Simulation summary

compound, space group, system, functional, volume per atom [Å^3/atom], expt.
rhombohedral AgGdO2, No. 166, -, PBEsol, 17, -
orthorhombic Se2Si, -, -1.5% (001) biaxial strain, rev-vdW-DF2, 27, unstrained Se2Si (Ibam): volume 28.28 Å³/atom (diffraction)
monoclinic Au7Ga2In2, No. 12, under an applied pressure of 15 GPa, r²SCAN, 17, -
C6H12Se2, P-1, at 0.5 GPa, r²SCAN+D3(BJ)-ATM, 10, -